Simulation summary

Task: estimate the r2SCAN+D3(BJ) result for beta-BiI ((100) plane strained biaxially by +1.2%).
Answer: CBM effective mass 0.20 mₑ
Experimentally, BiI (C2/m) has an electron mass of 0.15 m_e (2.6e+18 carriers per cm³, in the basal plane, Shubnikov-de Haas cyclotron mass).

Q: What does DFT (PBE) give for Cu2SnO4 (Fd-3m, no. 227)?
A: The magnetization M is 0.0 μ_B/atom.

Q: What does PET-OMAD-S (machine-learned potential) give for WVSi2 (Pmm2, no. 25)?
A: The mean atomic volume is 14 A^3/atom.

Q: What does MACE-MPA-0+D3(BJ) (machine-learned potential) give for α-Bi2Se3?
A: The second-order elastic constant C44 is 17.24 GPa and the νH is 0.314.

Q: What does DFT (PBEsol) give for Fe4CoNi3 (I4/mmm, no. 139) (remark: doubtful)?
A: The degree of spin polarisation around EF is -31.64 %.

Task: estimate the DFT (PBEsol) result for LuTaO4 (Pnc2) (remark: doubtful).
Answer: b-axis lattice constant 4.973 Å and mean bond length between the Lu site and its 6 nearest neighbours 2.204 Å

Task: estimate the r2SCAN meta-GGA result for rock salt VC (Fm-3m, no. 225) ((001) plane strained biaxially by +0.8%).
Answer: electronic DOS in a window of about ±0.2 eV centered on the Fermi energy 0.551 states/eV per atom, average band velocity magnitude at EF 4.798 10⁵ m/s, strain energy per atom 2.522 meV/atom and avg. in-plane stress (+ = tension) 5.693 GPa

Q: What does r2SCAN meta-GGA give for WMo2N3 (C2/m, no. 12) (+1.8% shear, axes [100] and [010])?
A: The average distance from each atom to its closest neighbor is 2.158 Å, the shortest W–X distance (X in the first shell) is 2.149 Å and the largest W–ligand distance in the first coordination shell is 2.186 Å.